## melilite-type Ca₂ZnGe₂O₇
DFT-r2SCAN results
volume: 13.6 Å³ per atom
expt.: volume 13.66 Å³/atom (diffraction)

## palladium telluride (PdTe₅) [No. 10]
r2SCAN+rVV10 results
volume: 28.6 Å³ per atom

## perovskite dysprosium orthogallate (100) surface
DFT-r2SCAN results
surface energy: 1.48 J/m²

## zirconium rhenium phosphide (Zr₉Re₄P) [No. 194]
DFT-r2SCAN results
computed band gap: 0.00 eV

## ternary skutterudite Ge₃Ir₂S₃
DD-r2SCANH with spin-orbit coupling results
computed band gap: 1.54 eV

## YNbNi₂Sn₂ intermetallic [No. 160]
DFT-r2SCAN results
shear modulus: 70 GPa
Young's modulus: 173 GPa

## zirconium niobium oxide (ZrNbO₄) [No. 12]
r2SCAN+rVV10 results
energy of formation: -3.25 eV per atom

## gadolinium aluminum oxide (Gd₃AlO) [No. 221]
r2SCAN, harmonic results
lowest optical phonon at Γ (negative if imaginary) by r2SCAN: 104 cm⁻¹
highest phonon at Γ without the LO shift by r2SCAN: 396 cm⁻¹
lowest phonon among the waves that double the cell (negative if imaginary) by r2SCAN: 33 cm⁻¹
most imaginary phonon (negative, or 0 if there is none) by r2SCAN: 0 cm⁻¹
top of the phonon spectrum by r2SCAN: 396 cm⁻¹
mean phonon frequency by r2SCAN: 174 cm⁻¹

## Lu₂MgS₄ thiospinel
TASK results
computed band gap: 3.38 eV

## Sc2TeS2 [Immm]
DFT-HSE06 results
energy of formation: -1.89 eV per atom

## titanium molybdenum nitride (TiMoN₂) [No. 59], (111) surface plane
DFT-r2SCAN results
work function: 4.14 eV

## diamond cubic Si [Fd-3m]
DFT-r2SCAN results
depth of absorption at 30.4 nm by TDDFT: 219.7 nm
depth of absorption at 58.4 nm by TDDFT: 92.7 nm
reflectance at 30.4 nm by TDDFT: 0.17 %
reflectance at 58.4 nm by TDDFT: 5.5 %

## Sc3MoN4 [I-43m]
DFT-HSE06 results
strongest infrared line in HSE06: 412 cm⁻¹
strength of the strongest infrared line in HSE06: 8965 km/mol per formula unit
strength per volume of all the infrared lines in HSE06: 168.02 km/mol per Å³
share of the strongest infrared line in the strength of all, in HSE06: 62 %
highest vibration at Γ, without the longitudinal shift, in HSE06: 720 cm⁻¹

## Sr2Mg16In [R3m]
DFT-r2SCAN results
product of λ and the phonons' mean square energy in r2SCAN, with any correction for spin-orbit coupling: 102 meV²
logarithmic mean energy of the phonons that couple: 15.9 meV

## Ba2S3 [I41md]
DFT-r2SCAN results
shear modulus: 16 GPa
Young's modulus: 41 GPa

## lithium strontium copper phosphide (Li₂SrCu₂P₂) [No. 166]
DFT-r2SCAN results
shear modulus: 50 GPa
Young's modulus: 120 GPa

## RbV3O8 [P21/m], temperature: 300
DFT-HSE06 results
lattice thermal conductivity along c at 300 K by the Boltzmann equation in HSE06: 0.49 W/(m K)

## chalcopyrite copper aluminum selenide
DFT-HSE06 results
volume: 21.9 Å³ per atom
expt.: volume 21.54 Å³/atom (diffraction)

## tin telluride (Sn₅Te₆) [No. 12], temperature: 300
DFT-r2SCAN results
remark: without scattering by electrons; metallic, and in good metals electrons carry most of the heat; the lattice part leaves out scattering by electrons, so may be too high
lattice thermal conductivity in its best direction at 300 K by the Boltzmann equation in r2SCAN: 1.40 W/(m K)
mean lattice thermal conductivity with one isotope of each element at 300 K by the Boltzmann equation in r2SCAN: 1.12 W/(m K)
lattice thermal conductivity along a at 300 K by the Boltzmann equation in r2SCAN: 1.22 W/(m K)
lattice thermal conductivity along b at 300 K by the Boltzmann equation in r2SCAN: 1.02 W/(m K)
lattice thermal conductivity along c at 300 K by the Boltzmann equation in r2SCAN: 1.27 W/(m K)

## palladium monosulfide [No. 131]
DFT-HSE06 results
computed band gap: 0.98 eV
expt.: PdS (P42/m): band gap 1.6 eV

## Ba3ZnTa2O9 [P-3m1]
DFT-HSE06 results
net moment: 0.00 μB per atom

## Cu2HgSiSeS3 [Cm]
r2SCANh results
computed least direct gap: 1.27 eV
computed band gap with spin-orbit coupling: 1.26 eV
density: 5.52 g/cm³
energy above competing phases: 19 meV/atom

## ScAlCO (213̄0) surface [No. 186]
DFT-r2SCAN results
surface energy: 1.98 J/m²

## ZrTa2C3 [P-3m1], wavelength: 633, thickness: 10
PBEsol, from the optical spectrum results
plasma energy of the free electrons: 6.27 eV

## manganese palladium oxide (MnPdO₄) [No. 10]
DFT-r2SCAN results
density: 6.36 g/cm³
cohesive energy: 4.32 eV/atom

## TiFeCo2 [Fm-3m]
DFT-r2SCAN results
largest atomic moment: 3.17 μB
magnetisation: 1.35 T
size of the spin polarisation at Fermi level: 56 %
lead of parallel spins over the best other order: 168 meV per magnetic atom

## yttrium copper scandium telluride (YCu₂ScTe₄) [No. 10]
DFT-HSE06 results
computed band gap: 0.93 eV

## barium hafnium oxide (Ba₄Hf₃O₁₀) [No. 139]
DD-RSH-CAM with spin-orbit coupling results
computed band gap: 6.43 eV

## ordered Hg₀.₅Cd₀.₅Te [No. 115]
r2SCAN+rVV10 results
net moment: 0.00 μB per atom

## TlZn3GaO6 [R3m]
DFT-HSE06 results
computed least direct gap: 2.03 eV

## MgSnAsP (110) surface [No. 24]
DFT-r2SCAN results
surface energy: 0.73 J/m²

## magnesium iridium oxide (Mg₃IrO₆) [No. 148], (011̄2) surface plane
DFT-r2SCAN results
ionization potential: 5.52 eV